SrEuNb2O6 in Imm2, orthorhombic by r2SCAN -> E_form -3.08 eV per atom
OsO2 in P2_1/c, monoclinic by PBEsol -> E_form -0.95 eV per atom [expt.: OsO2 (P42/mnm): formation enthalpy = -294.7 kJ/mol (298 K, Kubaschewski thermochemical tables)]
HfTi2Nb6P in Cmcm, orthorhombic by r2SCAN -> calculated band-gap energy 0.00 eV
ReTcBr8 in Pc, monoclinic by r2SCAN+rVV10 -> calculated band-gap energy 0.98 eV
MgCuAs in P4/nmm, tetragonal by HSEsol -> total magnetic moment per atom 0.00 μ_B/atom
CoIBr in I2_12_12_1, orthorhombic by r2SCAN -> E_form -0.46 eV per atom
Gd2MgTe4 in P-3m1, trigonal by r2SCAN -> total magnetic moment per atom 1.00 μ_B/atom
Ca5Mg2Rh9B2 in P-6m2, hexagonal by r2SCAN -> mass density 6.57 g/cm3, formation energy with respect to competing phases 8 meV/atom, E_coh 4.69 eV per atom, N(E_F) 0.51 per eV per atom
CaNi5GaSi2 in Cmcm, orthorhombic by r2SCAN -> total magnetic moment per atom 0.00 μ_B/atom
CuFeVO5 in C2/c by a study of an altermagnet's splitting in HSE06 (with r2SCAN+U's k-mesh correction) (remark: from a coarse k-mesh) -> average altermagnetic spin splitting (HSE06) 0.063 eV
K2NaIrF6 in Fm-3m, cubic by HSE06 -> calculated minimum direct band gap 4.64 eV
Ca2TiTcO6 in P21/c by r2SCAN+U -> mass density 4.69 g/cm3, formation energy with respect to competing phases 3 meV/atom
SrEuNBr in P6_3mc, hexagonal by r2SCAN+U -> E(trivalent) − E(divalent) 0.91 eV per ion, relative volume decrease for the 2+ → 3+ valence transition 6.3 %
Cs2NaVO4 in P2_1/m, monoclinic by r2SCAN -> G 16.5 GPa, tensile modulus 43 GPa
Rb3CoS3 in P6_3/m, hexagonal by r2SCAN (remark: the magnetic order is undecided) -> total magnetic moment per atom 0.57 μ_B/atom
V2O2N in C2/c, monoclinic by r2SCAN -> calculated band-gap energy 0.00 eV
CsCuFeF6 in P2_1, monoclinic by r2SCAN+rVV10 -> mass density 4.48 g/cm3, formation energy with respect to competing phases -7 meV/atom, E_coh 4.22 eV per atom
TlAlTe2 in C2/m, monoclinic by r2SCAN+rVV10 -> mean atomic volume 32.9 Å^3/atom
BaCd2P2 in P-3m1, trigonal by r2SCAN+rVV10 -> total magnetic moment per atom 0.00 μ_B/atom
Cu2ZnB2S5 in C2, monoclinic by HSE06 -> mean atomic volume 15.2 Å^3/atom
Rb2ScInBr6 in Fm-3m by r2SCAN+rVV10 -> calculated minimum direct band gap 2.14 eV
Li2ZrSb2 in P-3m1, trigonal by r2SCAN -> E_form -0.72 eV per atom
CsTm(SO4)2 in P-3m1, trigonal by HSE06 (remark: 4f levels left out) -> calculated band-gap energy 7.49 eV
Co5Pt4H in I-4m2, tetragonal, double counting: fixed, kelvin: 600 by PBEsol+DMFT at 600 K with a fixed double counting -> proportion of states on the magnetic ions at the poorer edge of the DMFT band gap, defined as 0 if the gap is absent or set by a broad band 0.0 %, average long-lived magnetic moment of the Co atoms from DMFT 1.2 Bohr magnetons
Ba3SiO2 in Pm, monoclinic by r2SCAN -> E_form -2.04 eV per atom
MgCo2O3 in C2/m, monoclinic by r2SCAN+U -> E_form -1.84 eV per atom
LaScSb in I4/mmm, tetragonal, element: F by r2SCAN+rVV10 -> average F binding energy at interstitial sites 5.76 eV per atom, volumetric strain ΔV/V_0 due to filling with F 4.8 %, number of F atoms inserted per formula unit 1, energy of the F-filled structure relative to competing phases 38 meV/atom, average binding energy of inserted F 5.76 eV
LiIn2AlCl6 in P-3m1, trigonal by r2SCAN+rVV10 -> total magnetic moment per atom 0.00 μ_B/atom
LaMgAgP2 in P3m1, trigonal by HSE06 -> calculated band-gap energy 1.24 eV
Lu2BiO4I in P4/nmm, tetragonal by PBE -> mass density 8.63 g/cm3, formation energy with respect to competing phases 116 meV/atom, E_coh 5.53 eV per atom
V2CrSi3B3 in Cmcm, orthorhombic by PBE -> E_form -0.56 eV per atom
Ra3FeO5 in Ibam, orthorhombic by r2SCAN -> total magnetic moment per atom 0.00 μ_B/atom